Computed values

formula	symmetry	case	experiment	method	remark	result
Co4Si	I4/m, #87	-	-	DFT (PBEsol)	-	formation enthalpy -0.26 eV/atom
TaVIr2	P4/mmm, #123	superlattice, 4/4 stacking	-	PET-OMat-S (machine-learned potential)	-	V/N 15.0 A^3/atom
Zr4SiGe	P4/mbm	2 + 2 superlattice	-	PET-OMat-S (machine-learned potential)	-	formation enthalpy -0.76 eV/atom
ZrSnGe2O8	Cmmm, #65	superlattice, 1/1 stacking	-	HSE06 hybrid DFT	-	average distance d_avg from Zr to the 6 nearest atoms 2.071 angstrom
L21 Co2MnGa	-	-	-	DFT-LDA	-	V/N 10.9 A^3/atom
MgAgAs	P4/nmm	-	-	r2SCAN+D3(BJ)	-	calculated electronic band gap 0.00 eV
ordered Sr0.5Ca0.5RhO	Pmmm, #47	superlattice, 2/2 stacking	-	SevenNet-l3i5 (machine-learned potential)	doubtful: it relaxed to a cell whose proportions differ from the given one's by over 8%	V/N 17.8 A^3/atom
InHS	P-1, #2	-	-	r2SCAN+D3(BJ)	-	formation enthalpy -0.48 eV/atom
Ti2Pt	I4/mmm	-	-	DFT (PBEsol)	-	stiffness matrix element C33 237.3 GPa; stiffness matrix element C44 104.1 GPa; maximum zone-centre vibrational frequency of the computational cell 329.0 1/cm; isotropic Poisson ratio (VRH) 0.304; polycrystalline P-wave velocity 5.223 km s⁻¹; aggregate shear-wave velocity V_S 2.772 km s⁻¹
B2AsP	P-4m2	1 + 1 superlattice	-	MACE-MPA-0 (machine-learned potential)	-	V/N 12.7 A^3/atom
TiPd2	I4/mmm, #139	-	-	DFT (PBEsol)	-	V/N 14.9 A^3/atom
Nb2V2PdIn	Cmmm, #65	superlattice, 1/1 stacking	-	DFT (PBEsol)	-	V/N 16.0 A^3/atom
MgCrN2	P6_3/mmc, #194	-	-	PBEsol+DMFT	-	calculated electronic band gap 0.00 eV
NaAgCdSeS	P3m1, #156	superlattice, 3/3 stacking	-	r2SCAN meta-GGA	-	V/N 22.8 A^3/atom
Ge2AsP	Amm2	3 + 3 superlattice	-	HSE06 hybrid DFT	-	calculated electronic band gap 0.00 eV
NiCu3	I4/mmm, #139	-	-	DFT (PBEsol)	-	formation enthalpy 0.00 eV/atom
BaNiSn	C2/m	-	-	DFT-LDA	-	density of states within about 0.4 eV of the Fermi energy 0.619 states/eV per atom
Mg2Cd2CoCu3	P4mm, #99	superlattice, 1/1 stacking	-	DFT (PBEsol)	-	Hill-averaged shear modulus G_H 34.58 GPa; VRH-averaged elastic modulus E 92.51 GPa; maximum zone-centre vibrational frequency of the computational cell 298.2 1/cm; isotropic Poisson ratio (VRH) 0.338; polycrystalline P-wave velocity 4.390 km s⁻¹; aggregate shear-wave velocity V_S 2.173 km s⁻¹
MnCo2Sn	P4/mmm, #123	-	MnCo2Sn (Fm-3m): formation enthalpy -62.41 kJ/mol (powder, 298 K, high-temperature direct synthesis calorimetry)	r2SCAN meta-GGA	-	formation enthalpy -0.07 eV/atom
CsRbKCu3AsP	R3m	2 + 2 superlattice	-	DFT-LDA	-	harmonic mean of the directional hole effective masses 1.119 m_0
HfFeZn2Ag2	Imm2, #44	superlattice, 1/1 stacking	-	DFT (PBEsol)	-	density 10.29 g/cm3; mean nearest-neighbour (NN) spacing 2.645 angstrom; cell parameter a 5.004 angstrom; cell parameter along the b axis 5.265 angstrom; c-axis length 7.114 angstrom; average distance d_avg from Zn to the 6 nearest atoms 2.529 angstrom
ordered CuCNSe0.5S0.5	Pm, #6	superlattice, 1/1 stacking	-	PET-OMAD-S (machine-learned potential)	-	V/N 17.8 A^3/atom
ordered CaRhSi0.5Ge0.5N	P4mm, #99	superlattice, 1/1 stacking	-	PET-OMat-S (machine-learned potential)	-	V/N 16.4 A^3/atom
KCuC2	P4_2/mmc, #131	-	-	HSE06 hybrid DFT	-	onset energy of strong light absorption (abs. coeff. 10/μm) 3.631 eV; reflectivity at 589 nm 8.936 %; optical constant n at 589 nm 1.853; Im(ñ) at 589 nm 0.000; optical constant n at 193 nm 1.383; Im(ñ) at 193 nm 0.535
HfZrN	P2/m	-	-	HSE06 hybrid DFT	-	density of states within about 0.4 eV of the Fermi energy 0.501 states/eV per atom
Mg2ZnAs2	P3m1, #156	-	-	WC	-	onset energy of strong light absorption (abs. coeff. 10/μm) 1.746 eV; reflectivity at 589 nm 43.94 %; optical constant n at 589 nm 4.653; Im(ñ) at 589 nm 1.117; optical constant n at 193 nm 0.908; Im(ñ) at 193 nm 2.437
Pt4NiCu3	P4/mmm, #123	-	-	HSE06 hybrid DFT	doubtful: it includes the strain energy of another functional's geometry	formation enthalpy -0.22 eV/atom
CaLiGa3	I-4m2, #119	-	-	r2SCAN meta-GGA	-	V/N 19.4 A^3/atom
A-type Lu2O3	P-3m1	-	-	AK13	-	harmonic mean of the directional hole effective masses 1.180 m_0
RbInAsH	P6_3mc, #186	-	-	r2SCAN meta-GGA	-	formation enthalpy -0.46 eV/atom
CaMgGeSiN4	I-4, #82	superlattice, 1/1 stacking	-	optPBE-vdW	-	electron band mass 0.30 m_0
LaFeC2	Cc, #9	-	-	HSE06 hybrid DFT	-	net magnetic moment μ 0.37 μ_B/atom